Simulation summary

MACE-MPA-0 (machine-learned potential) predicts that a neutral V_Si center in Mg2GeSiN4 [I-4] (40-atom supercell, elemental reference states) has a defect formation energy of 12.19 eV.

PBE+D4 gives a (11-20)-oriented BAlN2 surface [P3m1] (7.1 Å thick layer) an electron affinity of 2.51 eV.

PET-OMat-S (machine-learned potential) predicts that the (010) surface of SnSi3CGe3 [Cm] (3.8 Å film) has a surface energy of 0.68 J/m2.

PBE predicts that Al substituting for Zn in CaZn2Sb2 [P-3m1] (1 in 12) has a density of states within about 0.4 eV of the Fermi level of 0.136 states/eV per atom.

r2SCAN predicts that a (11-20)-oriented PdNiIn3 surface [P3m1] (4.4 Å thick layer) (remark: doubtful: it includes the strain energy of another functional's geometry) has a surface energy of 0.95 J/m2.

r2SCAN gives YTaO4 [P21] a volume of 11.9 Å³/atom. When YTaO4 (P2/c) is measured, the volume is 12.21 Å³/atom (diffraction).

vdW-DF-cx gives a neutral Ga_In center (site 3 of 3) in ordered In0.6Ga0.4As [Cm] (30-atom supercell, elemental reference states) (remark: doubtful: it includes the strain energy of another functional's geometry) a defect formation energy of -0.17 eV.

PBE gives the (11-20) surface of HgInAlO4 [R3m] (6.7 Å film) an ionization energy of 6.11 eV.

PBEsol predicts that ordered Zr0.5Ti0.5Sn [Pmn21] has an energy of formation of -0.40 eV/atom.

r2SCAN gives Be2YNbSi2 [P-3m1] a density of states within about 0.4 eV of the Fermi level of 0.228 states/eV per atom.

HSE06 gives Cu3NbSeS3 [R3m] (remark: doubtful: it includes the strain energy of another functional's geometry) an energy of mixing from Cu3NbS4 and Cu3NbSe4 in the P-43m structure of -1.959 meV/atom.

PBE+D3(BJ) gives a sheet of InSbSe3 [R3m] (1 layer) a cleavage energy of 0.39 J/m2.